Simulation summary

## B2 HfCo (Pm-3m)
DFT (PBEsol) results
remark: not the ground state
volume: 15 Å^3/atom
observed: volume = 15.84 Å³/atom (diffraction)

## Sr2EuIn7 (Cmcm)
PBE+U results
volume: 30 Å^3/atom